Pb5C4Ge (space group P3m1); PET-OMAD-S (machine-learned potential) (remark: without LO-TO splitting); top optical phonon 531 cm-1
aluminum nitride (AlN); r2SCAN meta-GGA (remark: without LO-TO splitting); top optical phonon 739 cm-1; vs expt.: AlN (F-43m): highest zone-centre phonon 646 cm⁻¹ (film, infrared spectroscopic ellipsometry)
K$_2$GaBO$_4$ (space group F$\bar{4}$3m), at 5 GPa; r2SCAN meta-GGA (remark: without LO-TO splitting); top optical phonon 1097 cm-1
B2 ScAg (space group Pm-3m); optB88-vdW (remark: without LO-TO splitting); top optical phonon 153 cm-1